Computed values

LDA predicts that tetragonal Al3Co4Sn (space group P4/mmm, tetragonal) has a calculated VBM–CBM gap of 0.00 eV.

PBEsol+DMFT predicts that trigonal N3NbSiZr (space group P3m1, trigonal) has a calculated VBM–CBM gap of 0.00 eV.

HSE06 gives hexagonal CaO6SiTe (space group P-6c2, hexagonal) (+4.5% uniaxial strain along [0001]) a calculated VBM–CBM gap of 5.44 eV.

RS-DDH gives Ar (space group Pm-3n) a calculated VBM–CBM gap of 13.94 eV. Experimentally, Ar (solid) has a band gap of 14.2 eV (between occupied and unoccupied single-particle bands).

r2SCAN0 gives orthorhombic Cd4HgS3Se2 (space group Imm2, orthorhombic) a calculated VBM–CBM gap of 2.26 eV.

RS-DDH predicts that BeCdSe2 (space group I-42d) has a calculated VBM–CBM gap of 2.90 eV.

HLE17 gives AgBiBr6Cs2 double perovskite (+1% biaxial strain in the (001) plane) a calculated VBM–CBM gap of 2.33 eV. Experiment gives AgBiBr6Cs2 (double perovskite, Fm-3m) a band gap of 2.19 eV (earlier high-pressure experiment).

LDA gives Sr3PtO4 (space group I4/mmm) (on the lattice of Ba3PtO4) a calculated VBM–CBM gap of 1.70 eV.

TASK gives Al2TeSe4 (space group I4/m) a calculated VBM–CBM gap of 2.14 eV.

HSE06 predicts that hexagonal AgGaSc (space group P-6m2, hexagonal) (+1.5% uniaxial strain along [1-100], other dimensions held) has a calculated VBM–CBM gap of 0.00 eV.

HISS+SOC predicts that orthorhombic Pb2SSe2Zn (space group Imm2, orthorhombic) has a calculated VBM–CBM gap of 1.56 eV.

HSEsol gives rutile HfO2 a calculated VBM–CBM gap of 5.48 eV. As measured, HfO2 (monoclinic, P21/c) has a band gap of 5.7 eV.

LDA (VWN) gives cubic BeO (space group Pm-3n, cubic) (at 10 GPa) a calculated VBM–CBM gap of 5.28 eV. In experiments on BeO (P63mc) at ambient pressure, the band gap is 10.4 eV.

r2SCAN predicts that monoclinic Ga5P4Sb (space group Cm, monoclinic) has a calculated VBM–CBM gap of 1.10 eV.

PBEsol gives HfMnCuRh (space group F-43m) (on the lattice of HfMnIrRh) a calculated VBM–CBM gap of 0.00 eV.

HSE06 predicts that tetragonal BaMgSe4Zr (space group P4/nbm, tetragonal) (+0.8% biaxial strain in the (001) plane) has a calculated VBM–CBM gap of 3.37 eV.

GW (G0W0 from HSE06) predicts that trigonal Cl6CsPbTl (space group P312, trigonal) has a calculated VBM–CBM gap of 4.78 eV.

HISS predicts that rhombohedral La2PtTe (space group R-3m, rhombohedral) has a calculated VBM–CBM gap of 0.00 eV.

HISS predicts that delta-NW (space group P-6m2, hexagonal) (+2.25% shear strain between [0001] and [1-100]) has a calculated VBM–CBM gap of 0.00 eV.

GFN1-xTB (tight binding) predicts that orthorhombic AsB4P2Sb (space group Amm2, orthorhombic) has a calculated VBM–CBM gap of 1.09 eV.

r2SCAN predicts that orthorhombic AlBTa (space group Cmcm, orthorhombic) (on the lattice of MoAlB) has a calculated VBM–CBM gap of 0.00 eV.

HISS gives monoclinic Au2LuO6Sc (space group P2/m, monoclinic) (+1.5% biaxial strain in the (100) plane) a calculated VBM–CBM gap of 2.46 eV.

HSE06 predicts that cubic Se3W (space group Im-3, cubic) (-2% biaxial strain in the (001) plane) has a calculated VBM–CBM gap of 0.00 eV.

SG4 gives hexagonal AlNb (space group P-6m2, hexagonal) a calculated VBM–CBM gap of 0.00 eV.